C6H8Cl2N2Pt (P2/c): theory against experiment

### Volume
| source | value | notes |
|---|---|---|
| rVV10 | 11.34 Å³/atom | calculated |
| r2SCAN+rVV10 | 11.19 Å³/atom | calculated |
| lab | 11.66 Å³/atom | 296 K, diffraction |